{"formula": "BiIrZr", "sg": "F-43m", "xc": "HSE06 hybrid DFT", "calculated smallest valence-to-conduction band separation at the same k-point [eV]": 0.98}
{"formula": "Tl2Mg(CO3)2", "sg": "R-3m", "xc": "HSE06 hybrid DFT", "calculated smallest valence-to-conduction band separation at the same k-point [eV]": 4.48, "density [g cm⁻³]": 5.31, "energy above the convex hull of competing phases [meV/atom]": 7}
{"formula": "CsMgVO4", "sg": "R3", "xc": "HSE06 hybrid DFT", "calculated smallest valence-to-conduction band separation at the same k-point [eV]": 5.55}
{"formula": "K8B2O8", "sg": "C2/m", "xc": "HSE06 hybrid DFT", "calculated smallest valence-to-conduction band separation at the same k-point [eV]": 3.77}
{"formula": "CaY2Te4", "sg": "P2/m", "xc": "HSE06 hybrid DFT", "calculated smallest valence-to-conduction band separation at the same k-point [eV]": 1.23}
{"formula": "CeLi2P2", "sg": "P-3m1", "xc": "HSE06 hybrid DFT", "calculated smallest valence-to-conduction band separation at the same k-point [eV]": 1.81}
{"formula": "ScIn3O6", "sg": "R3", "xc": "HSE06 hybrid DFT", "calculated smallest valence-to-conduction band separation at the same k-point [eV]": 3.86, "density [g cm⁻³]": 6.48, "energy above the convex hull of competing phases [meV/atom]": 40}
{"formula": "Na2AgAuF4", "sg": "P2/m", "xc": "HSE06 hybrid DFT", "calculated smallest valence-to-conduction band separation at the same k-point [eV]": 3.48}
{"formula": "BiKCs2Cl6", "sg": "Fm-3m", "xc": "HSE06 hybrid DFT", "calculated smallest valence-to-conduction band separation at the same k-point [eV]": 4.99, "lab value": "optical gap = 3.35 eV (powder, diffuse reflectance)"}
{"formula": "Cd4CsAs2I3", "sg": "C2", "xc": "HSE06 hybrid DFT", "calculated smallest valence-to-conduction band separation at the same k-point [eV]": 1.45, "calculated electronic band gap Eg with SOC included [eV]": 1.28}
{"formula": "dipotassium hexaiodoplatinate", "sg": "Fm-3m", "xc": "HSE06 hybrid DFT", "calculated smallest valence-to-conduction band separation at the same k-point [eV]": 1.12, "lab value": "K2PtI6 (P4/mnc): band gap = 1.36 eV (powder)"}
{"formula": "CsLiSO3·2H2O", "sg": "Cm", "xc": "HSE06 hybrid DFT", "calculated smallest valence-to-conduction band separation at the same k-point [eV]": 6.38}
{"formula": "Na2KRbTe4", "sg": "P-6m2", "xc": "HSE06 hybrid DFT", "calculated smallest valence-to-conduction band separation at the same k-point [eV]": 0.82}
{"formula": "Sc2Te3", "sg": "R-3c", "xc": "HSE06 hybrid DFT", "calculated smallest valence-to-conduction band separation at the same k-point [eV]": 1.15, "density [g cm⁻³]": 5.17, "energy above the convex hull of competing phases [meV/atom]": 38, "lab value": "Sc2Te3 (phase not stated): density = 5.29 g/cm³"}
{"formula": "YRbO2", "sg": "P63/mmc", "xc": "HSE06 hybrid DFT", "calculated smallest valence-to-conduction band separation at the same k-point [eV]": 5.57}
{"formula": "LaAgI4O12", "sg": "Cc", "xc": "HSE06 hybrid DFT", "calculated smallest valence-to-conduction band separation at the same k-point [eV]": 4.08}
{"formula": "rubidium aluminate", "sg": "Fd-3m", "xc": "r2SCAN meta-GGA", "calculated smallest valence-to-conduction band separation at the same k-point [eV]": 4.23}
{"formula": "AlAuTe2", "sg": "Ibam", "xc": "HSE06 hybrid DFT", "calculated smallest valence-to-conduction band separation at the same k-point [eV]": 1.53}
{"formula": "MoTaKO6", "sg": "Cmm2", "xc": "DFT-LDA", "calculated smallest valence-to-conduction band separation at the same k-point [eV]": 1.50}
{"formula": "wurtzite-stannite copper zinc tin sulphide", "xc": "HSE06 hybrid DFT", "calculated smallest valence-to-conduction band separation at the same k-point [eV]": 1.25}
{"formula": "LiCu2Br3", "sg": "Imm2", "xc": "HSE06 hybrid DFT", "calculated smallest valence-to-conduction band separation at the same k-point [eV]": 2.94}
{"formula": "KScTe2", "sg": "R-3m", "xc": "HSE06 hybrid DFT", "calculated smallest valence-to-conduction band separation at the same k-point [eV]": 2.24}
{"formula": "PbNa2SCl2", "sg": "I4/mmm", "xc": "HSE06 hybrid DFT", "calculated smallest valence-to-conduction band separation at the same k-point [eV]": 1.70}
{"formula": "Sn2PtPdSe2", "sg": "P21", "xc": "HSE06 hybrid DFT", "calculated smallest valence-to-conduction band separation at the same k-point [eV]": 0.59}
{"formula": "La9Ba3AsSe15", "sg": "R3", "xc": "HSE06 hybrid DFT", "calculated smallest valence-to-conduction band separation at the same k-point [eV]": 2.08}
{"formula": "HgThSbP", "sg": "P3m1", "xc": "HSE06 hybrid DFT", "calculated smallest valence-to-conduction band separation at the same k-point [eV]": 1.70, "density [g cm⁻³]": 8.13, "energy above the convex hull of competing phases [meV/atom]": 269}
{"formula": "cubic CaZrF6", "sg": "Fm-3m", "xc": "HSE06 hybrid DFT", "calculated smallest valence-to-conduction band separation at the same k-point [eV]": 9.26}
{"formula": "Sn2NaKBr6", "sg": "R3", "xc": "HSE06 hybrid DFT", "calculated smallest valence-to-conduction band separation at the same k-point [eV]": 2.80}
{"formula": "Si2AsH", "sg": "Pnma", "xc": "HSE06 hybrid DFT", "calculated smallest valence-to-conduction band separation at the same k-point [eV]": 2.12}
{"formula": "Sn6SiF16", "sg": "C2/c", "xc": "HSE06 hybrid DFT", "calculated smallest valence-to-conduction band separation at the same k-point [eV]": 4.77}
{"formula": "Mn2BaSb2", "sg": "I4/mmm", "xc": "HSE06 hybrid DFT", "calculated smallest valence-to-conduction band separation at the same k-point [eV]": 1.08, "calculated electronic band gap Eg with SOC included [eV]": 0.72, "lab value": "band gap = 0.41 eV (tetragonal ThCr2Si2-type, four-probe electrical resistivity)"}
{"formula": "In3AgK2Se6", "sg": "C2/c", "xc": "HSE06 hybrid DFT", "calculated smallest valence-to-conduction band separation at the same k-point [eV]": 2.10}